Simulation summary

Compound & Symmetry & Functional & Volume [Å³/atom] & experiment \\
\hline
tetragonal InGaP₂ & P4̄m2, No. 115 & DFT (LDA) & 22.2 & - \\
rhombohedral CrBO₃ & R3̄c, No. 167 & DFT (LDA) & 8.3 & volume = 8.59 Å³/atom (diffraction) \\
B4 ZnO & - & SevenNet-l3i5 (machine-learned potential) & 12.4 & volume = 11.90 Å³/atom (298 K, diffraction) \\
trigonal Li₂SrMgP₂O₈ & P3̄, No. 147 & SevenNet-0 (machine-learned potential) & 11.1 & - \\